Computed values

Formula & Space group & Method & Formation enthalpy [eV per atom] & experiment \\
\hline
MnO & R-3m & DFT-PBE & -1.25 & MnO (Fm-3m): formation enthalpy -385.2 kJ/mol (powder, tabulated thermochemical value) \\
BaCuBS$_{3}$ & Pnma & DFT-r2SCAN & -1.09 & - \\
MnCoRhSi & F-43m & DFT-PBE & -0.46 & - \\
brucite Mg(OH)$_{2}$ & - & vdW-DF3-opt2 & -1.85 & formation enthalpy -924.5 kJ/mol (brucite, 298 K, calorimetry) \\
LuBi(BO3)2 & Pmn21 & DFT-r2SCAN & -2.58 & - \\
TaVNi$_{2}$Sn$_{2}$ & P6$_{3}$/mmc & DFT-r2SCAN & -0.15 & - \\
Cs2LiScCl6 & Fm-3m & PBE0 & -2.24 & - \\
CaMgSn$_{2}$N$_{4}$ & R-3m & DFT-r2SCAN & -0.51 & - \\
PbF$_{3}$ & R-3 & r2SCAN+rVV10 & -2.29 & - \\
Zn$_{2}$GaCr$_{3}$O$_{8}$ & R-3m & DFT-r2SCAN & -2.21 & - \\
TlRaO2Br & P4mm & r2SCAN+rVV10 & -1.61 & - \\
La$_{2}$Ni$_{3}$ & Cmce & DFT-r2SCAN & -0.27 & - \\
V$_{2}$CN & R3m & DFT-r2SCAN & -0.88 & - \\
Y$_{2}$OCl$_{4}$ & P2$_{1}$/m & r2SCAN+rVV10 & -3.00 & - \\
K$_{2}$Tl$_{8}$Se$_{5}$ & P1 & r2SCAN+rVV10 & -0.60 & - \\
rhombohedral Al4C3 & R-3m & DFT-PBE & -0.09 & formation enthalpy -209 kJ/mol (298 K) \\